Simulation summary

r2SCAN predicts that Gd1 Li1 Pd1 Sn1 [F-43m, #216] has a theoretical smallest valence-to-conduction band separation at the same k-point of 0.88 eV and a theoretical Eg (with SOC) of 0.36 eV. GW (G0W0@r2SCAN) predicts that Co1 La2 O12 Sr2 W2 [R-3m, #166] has a theoretical smallest valence-to-conduction band separation at the same k-point of 2.36 eV, a theoretical Eg (with SOC) of 1.82 eV, a VBM splitting between the two spin channels of 1.08 eV, an energy separation between the spin-up and spin-down conduction band minima of 0.52 eV, a spectral weight of the quasiparticle peak at the VBM of 0.64 and a CBM quasiparticle weight Z of 0.70. HSE06 predicts that C₉H₁₉NO₇ [P1, #1] has a theoretical smallest valence-to-conduction band separation at the same k-point of 6.62 eV and a theoretical Eg (with SOC) of 6.56 eV. HSE06 gives Br3 N1 Sm1 Tb1 [C2/m, #12] (remark: 4f levels left out) a theoretical smallest valence-to-conduction band separation at the same k-point of 3.28 eV. HSE06 gives B22 H2 Li2 O43 Sr8 [P-1, #2] a theoretical smallest valence-to-conduction band separation at the same k-point of 6.11 eV and a theoretical Eg (with SOC) of 6.10 eV. HSE06 predicts that Ca1 F4 Ni1 [I4/mcm, #140] has a theoretical smallest valence-to-conduction band separation at the same k-point of 5.27 eV. HSE06 gives CuZn2GaTe4 [I-42m] a theoretical smallest valence-to-conduction band separation at the same k-point of 1.77 eV, a theoretical Eg (with SOC) of 1.51 eV and a theoretical smallest direct gap including spin–orbit coupling (SOC) of 1.51 eV. HSE06 gives Br1 I1 In1 [C2, #5] a theoretical smallest valence-to-conduction band separation at the same k-point of 3.20 eV, a theoretical Eg (with SOC) of 2.75 eV and a theoretical smallest direct gap including spin–orbit coupling (SOC) of 3.02 eV. r2SCAN+rVV10 predicts that Ag1 I3 Tl2 [R-3, #148] has a theoretical smallest valence-to-conduction band separation at the same k-point of 2.76 eV and a theoretical Eg (with SOC) of 2.38 eV. HSE06 predicts that Ca1 Cs1 F7 Hf1 [Cmcm, #63] has a theoretical smallest valence-to-conduction band separation at the same k-point of 8.99 eV, a theoretical Eg (with SOC) of 8.91 eV and a theoretical smallest direct gap including spin–orbit coupling (SOC) of 8.98 eV. HSE06 predicts that Er2 S6 Tl3 Y1 [C2/m, #12] (remark: 4f levels left out) has a theoretical smallest valence-to-conduction band separation at the same k-point of 2.56 eV, a theoretical Eg (with SOC) of 1.84 eV and a theoretical smallest direct gap including spin–orbit coupling (SOC) of 2.34 eV. HSE06 predicts that Tl4ThSe4 [C2/m] has a theoretical smallest valence-to-conduction band separation at the same k-point of 2.03 eV, a theoretical Eg (with SOC) of 1.62 eV and a theoretical smallest direct gap including spin–orbit coupling (SOC) of 1.78 eV. r2SCAN+rVV10 predicts that As1 K1 [P2₁2₁2₁, #19] has a theoretical smallest valence-to-conduction band separation at the same k-point of 1.00 eV. HSE06 gives Ba1 Cs1 S4 V1 [P2₁/m, #11] a theoretical smallest valence-to-conduction band separation at the same k-point of 2.60 eV and a theoretical Eg (with SOC) of 2.48 eV. In experiments on ZnIn2Se4 (alloy, I-42m), the smallest direct gap is 1.82 eV. In experiments on ZnIn2Se4 (phase not stated), the band gap is 1.82 eV (single crystal, photoelectric measurements). HSE06 predicts that ZnIn2Se4 [P-42m] has a theoretical smallest valence-to-conduction band separation at the same k-point of 1.86 eV, a theoretical Eg (with SOC) of 1.72 eV and a theoretical smallest direct gap including spin–orbit coupling (SOC) of 1.72 eV. HSE06 predicts that langbeinite-type Rb₂Cd₂Be₃F₁₂ has a theoretical smallest valence-to-conduction band separation at the same k-point of 7.59 eV and a theoretical Eg (with SOC) of 7.56 eV. HSE06 gives Ho3CuSiSe7 [P63] (remark: 4f levels left out) a theoretical smallest valence-to-conduction band separation at the same k-point of 2.63 eV. HSE06 gives CsBeAuS2 [Cmme] a theoretical smallest valence-to-conduction band separation at the same k-point of 2.02 eV, a theoretical Eg (with SOC) of 1.82 eV and a theoretical smallest direct gap including spin–orbit coupling (SOC) of 1.83 eV. Experimentally, MnF2 (rutile, P42/mnm) has a band gap of 9.0 eV. HSE06 gives MnF2 [Fm-3m] a theoretical smallest valence-to-conduction band separation at the same k-point of 5.30 eV. HSE06 predicts that Lu3 O6 Sc1 [R-3, #148] has a theoretical smallest valence-to-conduction band separation at the same k-point of 5.95 eV, a theoretical Eg (with SOC) of 5.92 eV and a theoretical smallest direct gap including spin–orbit coupling (SOC) of 5.92 eV. HSE06 gives Li1 Na1 O3 Pb1 [C2/m, #12] a theoretical smallest valence-to-conduction band separation at the same k-point of 2.91 eV, a theoretical Eg (with SOC) of 2.80 eV and a theoretical smallest direct gap including spin–orbit coupling (SOC) of 2.91 eV. r2SCAN+U predicts that F3 Ga1 V1 [Pm-3m, #221] has a theoretical smallest valence-to-conduction band separation at the same k-point of 0.87 eV. HSE06 gives Be1 Cl4 K1 Na1 [P2₁/m, #11] a theoretical smallest valence-to-conduction band separation at the same k-point of 6.86 eV and a theoretical Eg (with SOC) of 6.86 eV. r2SCAN+U gives Ir1 Ni1 O6 Sr2 [Fm-3m, #225] a theoretical smallest valence-to-conduction band separation at the same k-point of 0.73 eV and a theoretical Eg (with SOC) of 0.63 eV. HSE06 predicts that Ca1 Cl2 Cs1 I1 [P4/mmm, #123] has a theoretical smallest valence-to-conduction band separation at the same k-point of 6.02 eV, a theoretical Eg (with SOC) of 5.62 eV and a theoretical smallest direct gap including spin–orbit coupling (SOC) of 5.69 eV. HSE06 gives I12 La6 Na1 Os1 [R-3, #148] a theoretical smallest valence-to-conduction band separation at the same k-point of 1.15 eV. HSE06 gives KBaVS4 [P21/m] a theoretical smallest valence-to-conduction band separation at the same k-point of 2.53 eV and a theoretical Eg (with SOC) of 2.48 eV. HSE06 gives O8 Si1 Sn6 [F-43m, #216] a theoretical smallest valence-to-conduction band separation at the same k-point of 2.57 eV, a theoretical Eg (with SOC) of 2.20 eV and a theoretical smallest direct gap including spin–orbit coupling (SOC) of 2.54 eV. HSE06 predicts that Ce3 Hf1 Li3 S8 [R-3m, #166] has a theoretical smallest valence-to-conduction band separation at the same k-point of 2.54 eV. HSE06 predicts that Fe₂(C₂O₄)(HPO₄)₂·2H₂O [P-1, #2] has a theoretical smallest valence-to-conduction band separation at the same k-point of 4.16 eV. HSE06 predicts that C₁₁H₁₀O₄ [P-1, #2] has a theoretical smallest valence-to-conduction band separation at the same k-point of 3.35 eV and a theoretical Eg (with SOC) of 3.22 eV. HSE06 gives perovskite NaZnF₃ a theoretical smallest valence-to-conduction band separation at the same k-point of 6.39 eV and a theoretical Eg (with SOC) of 6.38 eV.